Calculated properties

At the BLYP level, Nb2SnC MAX phase shows a formation enthalpy of -0.30 eV per atom.
Measurements on ZrCo2 (Fd-3m) find a volume of 13.89 Å³/atom (diffraction). According to PBE0, C15 ZrCo2 has a cell volume per atom of 15.3 Å^3/atom.
According to optB88-vdW, spherocobaltite (CoCO3) has a rigidity modulus μ of the isotropic aggregate of 55.7 GPa, an aggregate Young's modulus of 146 GPa, an effective isotropic Poisson ratio of 0.309, a c11 of 243 GPa, a c12 of 112 GPa and a c13 of 80.6 GPa.
Experiment gives CrOCl (Pmmn) a bulk modulus of 29 GPa (orthorhombic FeOCl-type layered ambient phase, single crystal, single-crystal x-ray diffraction in diamond anvil cell). According to SCAN, CrOCl (Pmmn) has a bulk modulus K of 39 GPa.
At the PBE level, Sc2Al (P63/mmc) shows a cell volume per atom of 21.3 Å^3/atom.
When GdAg2 (I4/mmm) is measured, a = 3.726 Å (C11 type). At the AM05 level, GdAg2 (I4/mmm) shows a lattice parameter a of 3.696 angstrom and a c of 9.264 angstrom.
When RbAuI3 (C2/m) is measured, a = 13.447, b = 7.873, c = 8.767 Å (single crystal, 200 K, single-crystal X-ray diffraction, on the paper's own axes). According to MS2, monoclinic RbAuI3 (C2/m, no. 12) has a lattice parameter a of 13.667 angstrom, a lattice constant b of 8.030 angstrom, a c of 8.476 angstrom and a β angle of 119.03 °.
Measurements on PdAl (phase not stated) find a formation enthalpy of -39 kcal/mol (298 K). At the HSEsol level, B2 PdAl shows a formation enthalpy of -1.05 eV per atom.
Experiment gives RbCl (Fm-3m) a formation enthalpy of -105 kcal/mol (293 K). According to r2SCAN0, B1 RbCl has a formation enthalpy of -2.25 eV per atom.
At the revTPSS level, L12 ScRh3 shows a total magnetic moment per atom of 0.00 μB per atom.
When Ni2HfAl (Fm-3m) is measured, a = 6.081 Å (Cu2MnAl type). According to vdW-DF-cx, L21 Ni2HfAl has a lattice parameter a of 6.032 angstrom.
According to AM05, HgCr2S4 (Fd-3m) (remark: the same as without the splitting, since it is a metal in AM05) has a maximum phonon frequency at Γ with the non-analytical term correction of 370 cm^-1.